First-principles data

According to r2SCAN meta-GGA, CsGaSe<sub>2</sub>-mC64 has a shear modulus of 13 GPa and a Young's modulus of 33 GPa.
At the r²SCAN+rVV10 level, the (100) surface of MgIn2SnN4 (I-4) shows a surface energy of 1.4 J/m².
At the r2SCAN meta-GGA level, S<sub>4</sub>ScSiTl (P2<sub>1</sub>, #4) shows a shear modulus of 17 GPa and a Young's modulus of 43 GPa.
At the r2SCAN meta-GGA level, Al<sub>3</sub>O<sub>7</sub>P (P2<sub>1</sub>/c, #14) shows a formation energy of -2.9 eV per atom.
According to HSE06 hybrid DFT, Sr4Cd2As2Se3 (P-3m1) has a calculated band gap of 1.6 eV.
According to r²SCAN+rVV10, Cd<sub>6</sub>Cs<sub>2</sub>S<sub>7</sub> (P-42<sub>1</sub>m, #113) has a shear modulus of 14 GPa and a Young's modulus of 37 GPa.
According to r²SCAN+rVV10, Al<sub>5</sub>As<sub>3</sub>S<sub>3</sub> (Pc, #7) has a formation energy of -0.9 eV per atom.
According to r²SCAN+rVV10, BiCsKS<sub>2</sub> (Pc, #7) has a density of 4.08 g/cm³, an energy above competing phases of 82 meV/atom and a cohesive energy of 3.08 eV/atom.
At the r2SCAN meta-GGA level, B2 HfNi(211) surface (treated as non-magnetic) shows a work function of 3.6 eV.
At the r2SCAN meta-GGA level, Al<sub>2</sub>O<sub>6</sub>Te(101) surface (P4<sub>2</sub>/mnm, #136) shows an ionization potential of 7.4 eV.
According to r2SCAN meta-GGA, AcAsS (P4mm) has a shear modulus of 39 GPa and a Young's modulus of 98 GPa.
At the r2SCAN meta-GGA level, the (211) surface of B2 AuZn (Pm-3m) shows a surface energy of 0.9 J/m².
According to GGA-PBEsol, Ta2ReZn (Fm-3m) has a density of 16.02 g/cm³ and a states at Fermi level of 1.27 per eV per atom.
At the r2SCAN meta-GGA level, TiIrGe (F-43m) shows a density of 10.00 g/cm³, an energy above competing phases of 42 meV/atom, a cohesive energy of 5.95 eV/atom and a states at Fermi level of 1.53 per eV per atom.
According to r2SCAN meta-GGA, GeMnRh (Ima2, #46) has a volume of 15 Å³ per atom. Experiment gives GeMnRh (Ima2) a volume of 14.71 Å³/atom (diffraction).
At the r2SCAN meta-GGA level, NaLiCaBr4 (Pnma) shows a density of 3.16 g/cm³, an energy above competing phases of 6 meV/atom and a cohesive energy of 3.44 eV/atom.
At the r²SCAN+rVV10 level, SeSn (Imm2, #44) shows a formation energy of -0.4 eV per atom. When SeSn (SOL-B) is measured, the formation enthalpy is -22.6 kcal/mol (298 K).
According to r2SCAN meta-GGA, Dy<sub>2</sub>NiSn<sub>6</sub>(041) surface (Cmmm, #65) (treated as non-magnetic) has a work function of 4.0 eV.
According to r²SCAN+U, BaNi<sub>4</sub>O<sub>8</sub> (R-3m, #166) has a net magnetic moment of 0.0 μB per atom.
According to r2SCAN meta-GGA, AlLi<sub>2</sub>Pd (F-43m, #216) has a formation energy of -0.5 eV per atom.
According to r2SCAN meta-GGA, O<sub>7</sub>S<sub>2</sub>Si<sub>4</sub>(001) surface (C2, #5) has a surface energy of 1.2 J/m².
At the r²SCAN+rVV10 level, CuGeInS<sub>4</sub> (I-4, #82) shows a formation energy of -0.5 eV per atom.
According to HSE06 hybrid DFT, AlCu<sub>7</sub>Ge<sub>3</sub>Mn<sub>4</sub>Se<sub>16</sub>Sr (P1, #1) has a volume of 24 Å³ per atom.
According to r2SCAN meta-GGA, MgO<sub>6</sub>PdTe (Pnc2, #30) has a volume of 11 Å³ per atom.
At the HSE06 hybrid DFT level, GaH<sub>2</sub>O<sub>4</sub>Tl (Cm, #8) shows a calculated least direct gap of 2.69 eV.
At the r²SCAN+rVV10 level, As<sub>6</sub>Be<sub>3</sub>Ge<sub>2</sub>Si (Pna2<sub>1</sub>, #33) shows a bulk modulus of 81 GPa.
At the RPBE level, Be<sub>3</sub>Cu<sub>28</sub>Ge<sub>5</sub>(001) surface (Cm, #8) shows an adsorption energy of Cl by RPBE of -0.87 eV, an adsorption energy of OH by RPBE of 0.14 eV and an adsorption energy of Cl less that of OH by RPBE of -1.02 eV.
At the r²SCAN+U level, Na<sub>2</sub>Ni<sub>7</sub>O<sub>14</sub> (P-1, #2) shows a largest atomic moment of 0.92 μB.
According to r2SCAN meta-GGA, Al<sub>3</sub>Cu<sub>2</sub>Sr (P6/mmm, #191) has a density of 4.57 g/cm³, an energy above competing phases of 20 meV/atom, a cohesive energy of 3.71 eV/atom and a states at Fermi level of 0.26 per eV per atom.
At the HSE06 hybrid DFT level, delafossite AgScO2 (R-3m) shows a calculated least direct gap of 4.16 eV, a calculated band gap with spin-orbit coupling of 3.53 eV, a density of 5.54 g/cm³ and an energy above competing phases of -28 meV/atom. Experimentally, AgScO2 (R-3m) has an optical gap of 3.8 eV (powder, diffuse reflectance).
At the r2SCAN meta-GGA level, AgFeO<sub>2</sub> (Pna2<sub>1</sub>, #33) shows a bulk modulus of 100 GPa.
At the r2SCAN meta-GGA level, Cu<sub>2</sub>MgSc<sub>2</sub>(201) surface (P4/mbm, #127) shows a surface energy of 1.3 J/m².